First-principles data

Within r2SCAN, Cu23Ag17 [P1] is found to have a volume of 14 Å³/atom.

SrCaSi [Pnma] was studied in optB86b-vdW, where its volume equals 29 Å³/atom. Measurements on it find a volume of 30.63 Å³/atom (diffraction).

Within r2SCAN, Pt5Au4 [I4/mmm, No. 139] is found to have a volume of 16 Å³/atom.

SrHfSb2 [R-3m, No. 166] was studied in r²SCAN+rVV10, where its volume equals 30 Å³/atom.

Within r²SCAN+rVV10, Tl3NbSe4 [I-43m] is found to have a volume of 30 Å³/atom.

Ca6HfS8 [Fm-3m] was studied in HSE06, where its volume equals 24 Å³/atom.

Within r2SCAN, Cu5Sn2 [Cmcm] is found to have a volume of 15 Å³/atom.

Within r²SCAN+rVV10, CaMg5Sb4 [P-3m1, No. 164] is found to have a volume of 27 Å³/atom.